DFT results

With r2SCAN meta-GGA, we obtain for Ti2Ru3Al (space group P4/mmm) (+1.2% biaxial strain in the (001) plane) a strain normal to the (001) plane of -0.727 %.
Experiment gives PdGa5 (I4/mcm) a volume of 17.33 Å³/atom (diffraction). With GGA-PBEsol, we obtain for PdGa5 (space group P-62m) a volume of 16.4 Å³/atom.